{"compound": "HfZrC", "space_group": "Pmn21", "system": "(100) surface, 6.6 Å film", "method": "LDA", "surface energy [J/m2]": 2.76}
{"compound": "TaNbSi2C4", "space_group": "P3m1", "system": "Ga substituting for Si (site 1 of 2), 1 in 8", "method": "WC", "density of states within about 0.4 eV of the Fermi level [states/eV per atom]": 0.345}
{"compound": "Mo1 Re1 S2 Te2", "space_group": "No. 44", "method": "r²SCAN", "density of states within about 0.4 eV of the Fermi level [states/eV per atom]": 0.381}
{"compound": "InGa3Al2N6", "space_group": "Pm", "method": "r²SCAN", "lattice constant a [Å]": 5.566, "lattice constant b [Å]": 3.207, "lattice constant c [Å]": 7.884}
{"compound": "Ba2N2C2S2ICl", "space_group": "Pm", "method": "MACE-MPA-0+D3(BJ) (machine-learned potential)", "bulk modulus [GPa]": 30}
{"compound": "Pt2GeSi", "space_group": "Pmc21", "system": "(010) surface, 12.0 Å film", "method": "r²SCAN", "work function [eV]": 4.67}
{"compound": "Ge5 S1 Se2 Te2(11-20)", "space_group": "No. 160", "system": "d_slab = 4.0 Å", "method": "PBEsol", "ionization energy [eV]": 4.74}
{"compound": "HfTiGeSi3", "space_group": "C2", "system": "Sb substituting for Ge, 25% Sb", "method": "r²SCAN", "density of states within about 0.4 eV of the Fermi level [states/eV per atom]": 0.294}
{"compound": "As3 Sn4(10-11)", "space_group": "No. 166", "system": "d_slab = 3.5 Å", "method": "PBE", "remark": "doubtful: it includes the strain energy of another functional's geometry", "surface energy [J/m2]": 0.50}
{"compound": "Hg2MgSTe2", "space_group": "Imm2", "system": "(100) surface, 6.7 Å film", "method": "PBE", "electron affinity [eV]": 4.31}
{"compound": "AlOCl (aluminum oxide chloride)", "space_group": "No. 59", "system": "phosphorus substitutional on oxygen, site fraction 1/8", "method": "r²SCAN+D3(BJ)", "calculated widest gap near the Fermi level [eV]": 3.246, "calculated gap between filled and empty levels [eV]": 0.664}
{"compound": "Ga4TeSeS2", "system": "neutral S vacancy (site 1 of 2) in a sheet, 32-atom cell, from the pure elements", "method": "MACE-MPA-0 (machine-learned potential)", "defect formation energy [eV]": 2.70}
{"compound": "fcc nickel", "lab value": "ordered moment 0.6 μB (fcc, for Ni, 0 K, neutron diffraction)", "method": "LDA", "density of states within about 0.4 eV of the Fermi level [states/eV per atom]": 1.501, "spin polarisation near the Fermi level [%]": -63.61, "largest spin moment on one atom [μB]": 0.639}
{"compound": "In1 O7 Sc1 Si2", "space_group": "No. 5", "system": "gallium substitutional on silicon, site fraction 1/6", "method": "SevenNet-l3i5 (machine-learned potential)", "substitution energy [eV]": 4.80}
{"compound": "Bi1 Sb3 Te6", "system": "arsenic substitutional on tellurium (site 1 of 6) in a sheet, site fraction 1/12", "method": "PBEsol", "work function [eV]": 5.04}
{"compound": "Br3 Cd1 Hg3 I5", "space_group": "No. 25", "method": "PBE+D3(BJ)", "volume [Å³/atom]": 37.6}
{"compound": "CaMnSi", "space_group": "P4/nmm", "system": "(100) surface, 9.7 Å film", "method": "r²SCAN+rVV10", "density of states within about 0.2 eV of the Fermi level [states/eV per atom]": 0.618, "spin polarisation near the Fermi level [%]": 1.21, "largest spin moment on one atom [μB]": 3.027}
{"compound": "NiCu2Al", "space_group": "F-43m", "system": "neutral Cu vacancy (next to 4 Cu and 4 Ni), 32-atom cell", "method": "r²SCAN", "density of states within about 0.4 eV of the Fermi level [states/eV per atom]": 0.414}
{"compound": "Al1 Ga2 N3(11-20)", "space_group": "No. 156", "system": "d_slab = 9.5 Å", "lab value": "Al1 Ga2 N3 (alloy, P63mc): band gap 4.09 eV (film, photoluminescence peak)", "method": "HSE06@PBE", "calculated smallest direct gap [eV]": 3.212}
{"compound": "C1 Li1", "space_group": "No. 71", "system": "aluminum substitutional on carbon, 1-in-16 doping, with -1.5% equibiaxial strain parallel to (100)", "method": "PET-OMat-S (machine-learned potential)", "substitution energy [eV]": 2.82}
{"compound": "Al1 In1 P1 Sb1(11-20)", "space_group": "No. 160", "system": "d_slab = 4.2 Å", "method": "MACE-MPA-0 (machine-learned potential)", "surface energy [J/m2]": 0.30}
{"compound": "Al4 As5 Ga1(11-20)", "space_group": "No. 160", "system": "d_slab = 8.1 Å", "method": "PBE+D3(BJ)", "electron affinity [eV]": 4.17}
{"compound": "Fe5Ni", "space_group": "Cmmm", "system": "(010) surface, 3.9 Å film", "method": "PBEsol", "net moment [μB/atom]": 2.34}
{"compound": "Li1 Na2 O6 Rh3(010)", "space_group": "No. 12", "system": "d_slab = 9.4 Å", "method": "r²SCAN+D3(BJ)-ATM", "ionization energy [eV]": 3.63}